FePt3 (space group P4/mmm), at 3 GPa by PBEsol → average volume per atom 14.1 Å³ per atom [measured: FePt3 (Pm-3m) at ambient pressure: volume 14.42 Å³/atom (diffraction)]
ordered Ge₀.₅Si₀.₅O₂ (space group P2₁, #4) by PBEsol → average volume per atom 14.7 Å³ per atom
cubic SrCoO₃ by rSCAN → average volume per atom 10.9 Å³ per atom [measured: volume 11.23 Å³/atom (diffraction)]
cubic perovskite PbSnO₃ (space group Pm3̄m, #221), pressurized to 6 GPa by PBEsol → average volume per atom 13.1 Å³ per atom [measured: PbSnO3 (Fd-3m) at ambient pressure: volume 15.39 Å³/atom (diffraction)]
ordered Mg₀.₅Hg₀.₅Se (space group P3m1, #156) by PBE → average volume per atom 28.8 Å³ per atom
half-Heusler MgNiBi by PBE → average volume per atom 20.6 Å³ per atom
ordered In₀.₅Al₀.₅P₀.₅As₀.₅ (space group Pmm2, #25) by PBEsol → average volume per atom 24.0 Å³ per atom
EuCdZnP₂ (space group P3m1, #156), ε_biax = -3% in the (112̄0) plane by MACE-MPA-0 (machine-learned potential) → average volume per atom 21.0 Å³ per atom
2H-ZnS, uniaxial [0001] strain of +0.5% by PBE → average volume per atom 20.3 Å³ per atom [measured: unstrained ZnS (P63mc): volume 19.81 Å³/atom (diffraction)]
W (space group Im3̄m, #229), ε_biax = +1% in the (001) plane by PET-OMat-S (machine-learned potential) → average volume per atom 16.4 Å³ per atom [measured: unstrained W (Im-3m): volume 15.85 Å³/atom (298 K, diffraction)]
alpha-quartz SiO₂ (space group P3₂21, #154) by non-SCC DFTB (tight binding) → average volume per atom 12.3 Å³ per atom [measured: volume 12.54 Å³/atom (diffraction)]
ScAlAs₂ (space group P3m1, #156), pressurized to 4 GPa by r2SCAN → average volume per atom 24.3 Å³ per atom
rock-salt AgCl (space group Fm3̄m, #225), ε_biax = -2% in the (111) plane by PBE → average volume per atom 21.8 Å³ per atom [measured: unstrained AgCl (Fm-3m): volume 21.33 Å³/atom (diffraction)]
Ba₂TiSnO₆ (space group Fm3̄m, #225), ε_biax = +1.5% in the (110) plane by rigid-ion Morse (force field) → average volume per atom 13.7 Å³ per atom
Sn₂SiGe₃ (space group P3m1, #156) by PBE → average volume per atom 27.8 Å³ per atom
In₄Ga₂P₃As₃ (space group Cm, #8) by PBE → average volume per atom 26.2 Å³ per atom
orthorhombic La₂TiO₅, ε_biax = -2% in the (001) plane by PET-MAD-S 1.6 (machine-learned potential) → average volume per atom 15.3 Å³ per atom [measured: unstrained La2TiO5 (Pnma): volume 15.32 Å³/atom (diffraction)]
PtNiTe2 (space group P-3m1), +0.75% uniaxial strain along [1-100] by PBE → average volume per atom 20.4 Å³ per atom
θ-Al₂O₃ (space group C2/m, #12), ε_biax = +1% in the (001) plane by rigid-ion Morse (force field) → average volume per atom 9.0 Å³ per atom [measured: unstrained Al2O3 (C2/m): volume 9.37 Å³/atom (diffraction)]
baddeleyite (ZrO₂), uniaxial [001] strain of -2% by SevenNet-0 (machine-learned potential) → average volume per atom 12.1 Å³ per atom [measured: unstrained ZrO2 (P21/c): volume 11.88 Å³/atom (diffraction)]
GePb₃C₄ (space group R3m, #160), pressurized to 15 GPa by MACE-MPA-0 (machine-learned potential) → average volume per atom 14.5 Å³ per atom
ZrVPt₂Si₂ (space group Pmn2₁, #31), without spin polarization by PBE → average volume per atom 15.4 Å³ per atom
Hf₂Ag (space group I4/mmm, #139), ε_biax = +3% in the (001) plane by AM05 → average volume per atom 20.3 Å³ per atom
ordered In₀.₂₅Al₀.₇₅Sb (space group R3m, #160) by LDA → average volume per atom 29.7 Å³ per atom
CdMg₂CuO₄ (space group Pmm2, #25), pressurized to 6 GPa by PBE+D3(BJ) → average volume per atom 10.4 Å³ per atom
GeSi3 (space group P3m1) by GFN1-xTB (tight binding) → average volume per atom 22.6 Å³ per atom
NiMn (space group P6̄m2, #187) by WC (remark: not the ground state; doubtful) → average volume per atom 10.3 Å³ per atom [measured: NiMn (P4/mmm): volume 11.89 Å³/atom (diffraction)]
ordered In₀.₅Ga₀.₅Se (space group I222, #23) by PET-MAD-S 1.6 (machine-learned potential) → average volume per atom 26.1 Å³ per atom
Sr₂HfMnO₆ (space group P4/mmm, #123), pressurized to 10 GPa by SevenNet-l3i5 (machine-learned potential) (remark: not the ground state) → average volume per atom 12.3 Å³ per atom
HfWO₄ (space group P2₁/c, #14), uniaxial [010] strain of -0.5% by PBE → average volume per atom 12.1 Å³ per atom
Al3GaO6 (space group R3) by PET-OMAD-S+D3(BJ) (machine-learned potential) → average volume per atom 8.7 Å³ per atom
Au2PbHfO4 (space group P-3m1) by r2SCAN → average volume per atom 16.4 Å³ per atom